Hf$_6$AlAs$_2$ (P$\bar{6}$2m, #189) was studied in DFT-r2SCAN, where its volume equals 19 Å³ per atom.
Within MACE-MPA-0 (machine-learned potential), Ag2Cu7 (Immm) is found to have a volume of 13 Å³ per atom.
Y$_4$Ni$_2$Si$_3$Ge (Cm, #8) was studied in PET-OMat-S (machine-learned potential), where its volume equals 19 Å³ per atom.
LaPd3RhHg (R3m) was studied in DFT-r2SCAN, where its volume equals 19 Å³ per atom.
Within PET-MAD-S 1.6+D3(BJ) (machine-learned potential), Cd$_3$HgS$_2$Se$_2$ (R3m, #160) is found to have a volume of 27 Å³ per atom.
RuO$_2$ (P4$_2$/mnm, #136) was studied in DFT-PBEsol, where its volume equals 10 Å³ per atom. Experiment gives it a volume of 10.46 Å³/atom (diffraction).
CaTlInPbBr$_6$ (R3, #146) was studied in DFT-PBEsol, where its volume equals 36 Å³ per atom.
CsPbInBr$_5$Cl (P1, #1) was studied in DFT-PBEsol, where its volume equals 40 Å³ per atom.
Hf$_2$NiSi$_2$ (P4/mbm, #127) was studied in DFT-PBEsol, where its volume equals 15 Å³ per atom.
GdCu2 (Fd-3m) was studied in MACE-MPA-0 (machine-learned potential), where its volume equals 17 Å³ per atom.
MgLu$_2$B$_6$ (P6/mmm, #191) was studied in DFT-PBEsol, where its volume equals 10 Å³ per atom.
LaY4 (R-3m) was studied in DFT-PBEsol, where its volume equals 31 Å³ per atom.